Calculated properties

EuGe2-type BaSi₂, shear strain of +3% between the [112̄0] and [0001] directions; PBE+D3 (remark: without LO-TO splitting); highest Γ-point phonon frequency 408 cm-1; vs experimental value: BaSi2 (orthorhombic, Pnma): highest zone-centre phonon = 486 cm⁻¹ (film, Raman microscopy)
CoNi₂Cu₂ in R3m, -0.5% (0001) biaxial strain; GGA-PBE; total magnetic moment per atom 0.5 Bohr magnetons per atom
α-GaN; GGA-PBE; formation energy from the elements -0.5 eV per atom; vs experimental value: formation enthalpy = -0.81 eV/atom (298 K, thermochemical tables)
In₃Ga₂P₃As₂ in Imm2, -1.5% (010) biaxial strain; HSE06 hybrid DFT; calculated band gap 1.4 eV
Ga₃NPAs in P3m1; RPBE; D(E) averaged from about 0.2 eV below to about 0.2 eV above E_F 0.087 states/eV per atom
MgSnSi₂O₇ in C2; GGA-PBE (remark: without LO-TO splitting); highest Γ-point phonon frequency 1121 cm-1
CuF₂ in P4₂/mnm; GGA-PBEsol; atomic volume 11 Å³/atom; vs experimental value: CuF2 (P21/c): volume = 11.57 Å³/atom (diffraction)
Mg₃S₂Te in P3m1; SevenNet-0 (machine-learned potential); G_VRH 16.61 GPa; modulus of elasticity (Hill average) 44.12 GPa; elastic tensor component C11 70.42 GPa; elastic tensor component C12 33.11 GPa; elastic tensor component C13 26.48 GPa; elastic tensor component C33 72.11 GPa